| Compound | Symmetry | Case | lab value | Functional | Remark | Result |
|---|---|---|---|---|---|---|
| Ti4NiC2 | Cmcm, #63 | point defect Mn(Ni), 1-in-6 replacement | - | HISS | - | D(E) averaged from about 0.4 eV below to about 0.4 eV above EF 0.310 states/eV per atom |
| ordered Mg2PtIn0.5Al0.5 | P-6m2, #187 | point defect Cd(In), 1-in-4 replacement | - | r²SCAN | - | D(E) averaged from about 0.4 eV below to about 0.4 eV above EF 0.317 states/eV per atom |
| RuSn2 | I4/mcm, #140 | - | - | WC | - | D(E) averaged from about 0.4 eV below to about 0.4 eV above EF 0.694 states/eV per atom |
| Heusler TaCo2Al | - | point defect Mn(Al), 1-in-8 replacement | - | r2SCAN+rVV10 | - | D(E) averaged from about 0.4 eV below to about 0.4 eV above EF 0.238 states/eV per atom; spin polarization ratio near the Fermi energy 97.22 %; total magnetic moment per cell 20 μB; largest atomic spin magnetic moment 3.629 μB |
| Rh3NiZn4 | P4/mmm | - | - | r²SCAN | - | D(E) averaged from about 0.4 eV below to about 0.4 eV above EF 0.585 states/eV per atom |
| NaUO4 | R-3m, #166 | neutral point defect V(O) (4-fold site), simulation box of 24 atoms | - | r²SCAN | doubtful | D(E) averaged from about 0.4 eV below to about 0.4 eV above EF 0.346 states/eV per atom; spin polarization ratio near the Fermi energy -58.25 % |
| L12 Fe3Pt | Pm-3m, #221 | - | ordered moment 2.7 μB (for Fe) | SOGGA | - | D(E) averaged from about 0.4 eV below to about 0.4 eV above EF 1.215 states/eV per atom; spin polarization ratio near the Fermi energy -30.05 %; largest atomic spin magnetic moment 2.593 μB |
| V3SeS3 | Cm | - | - | r²SCAN | doubtful: the cells may be in different spin or electronic states, so their differences needn't come from the stated change | D(E) averaged from about 0.4 eV below to about 0.4 eV above EF 0.503 states/eV per atom; spin polarization ratio near the Fermi energy 73.68 %; largest atomic spin magnetic moment 2.246 μB; ΔE_mix vs. C2/m V3Se4 and C2/m V3S4 -30.25 meV/atom |
| CoAg2Cu | Pmm2, #25 | point defect Mn(Cu), Mn doping level: 25% | - | GGA-PBEsol | - | D(E) averaged from about 0.4 eV below to about 0.4 eV above EF 0.787 states/eV per atom; spin polarization ratio near the Fermi energy -57.57 %; total magnetic moment per cell 10.11 μB; largest atomic spin magnetic moment 3.587 μB |
| TaWMo2N4 | C2, #5 | neutral point defect N(i), simulation box of 24 atoms | - | HSEsol+SOC | - | D(E) averaged from about 0.4 eV below to about 0.4 eV above EF 0.297 states/eV per atom |
| Zr2Si | I4/mcm, #140 | point defect Y(Zr), Y doping level: 6.25% | - | MS-PBEl | - | D(E) averaged from about 0.4 eV below to about 0.4 eV above EF 0.649 states/eV per atom |
| MnPd7 | Fm-3m | - | - | r²SCAN | not the ground state | D(E) averaged from about 0.4 eV below to about 0.4 eV above EF 0.920 states/eV per atom; spin polarization ratio near the Fermi energy -29.96 %; largest atomic spin magnetic moment 4.212 μB |
| Ag8As | I4/mmm | Pt substituting for Ag (next to 11 Ag and 1 As), 1 in 24 | - | r2SCAN+SOC | - | D(E) averaged from about 0.4 eV below to about 0.4 eV above EF 0.288 states/eV per atom |
| PtBi2 | P-3m1, #164 | point defect Sb(Bi), Sb doping level: 16.7% | - | OFR2 | - | D(E) averaged from about 0.4 eV below to about 0.4 eV above EF 0.556 states/eV per atom |
| Ti4InBiN2 | P-6m2, #187 | point defect O(N), 1-in-8 replacement | - | r2SCAN+rVV10 | - | D(E) averaged from about 0.4 eV below to about 0.4 eV above EF 0.602 states/eV per atom |
| Ca3Cu4Ga4 | I-42m | Cd substituting for Ga, 1 in 12 | - | HSE | - | D(E) averaged from about 0.4 eV below to about 0.4 eV above EF 0.380 states/eV per atom |
| YPd2Sn | P63/mmc | neutral Pd interstitial, 32-atom cell | - | HSE | - | D(E) averaged from about 0.4 eV below to about 0.4 eV above EF 0.384 states/eV per atom |
| HfSe3 | P21/m, #11 | point defect Mg(Se) (site 3 of 3), 1-in-24 replacement | - | rVV10 | - | D(E) averaged from about 0.4 eV below to about 0.4 eV above EF 0.233 states/eV per atom |
| Sc4CdGa11 | Ama2, #40 | dopants far apart | - | GGA-PBEsol | - | D(E) averaged from about 0.4 eV below to about 0.4 eV above EF 0.345 states/eV per atom; pair interaction energy (negative = attractive) 0.039 eV |
| Cu3SbSe4 | I-42m | Ti substituting for Sb, 1 in 4 | - | r²SCAN | - | D(E) averaged from about 0.4 eV below to about 0.4 eV above EF 0.410 states/eV per atom |
| CuGa2Te4 | P-42m | - | - | HISS | - | D(E) averaged from about 0.4 eV below to about 0.4 eV above EF 0.368 states/eV per atom |
| Ti2RhCuAl8 | P4/mmm, #123 | point defect Hg(Al) (next to 5 Al, 2 Rh and 2 Ti), 1-in-16 replacement | - | r2SCAN+SOC | - | D(E) averaged from about 0.4 eV below to about 0.4 eV above EF 0.485 states/eV per atom |
| CaFe2BiO6 | R3, #146 | point defect Mn(Fe) (site 2 of 2), 1-in-8 replacement | - | GGA-PBEsol | - | D(E) averaged from about 0.4 eV below to about 0.4 eV above EF 0.423 states/eV per atom; spin polarization ratio near the Fermi energy -43.97 %; total magnetic moment per cell 25.24 μB; largest atomic spin magnetic moment 2.728 μB |
| 1T-TiS2 | - | - | - | rVV10 | - | D(E) averaged from about 0.4 eV below to about 0.4 eV above EF 0.254 states/eV per atom |